Crystal; Symmetry; measured; Theory; Volume [Å³/atom]
mercuric chloride (HgCl2); R-3m; HgCl2 (Pnma): volume = 27.37 Å³/atom (diffraction); vdW-DF-C09; 24.6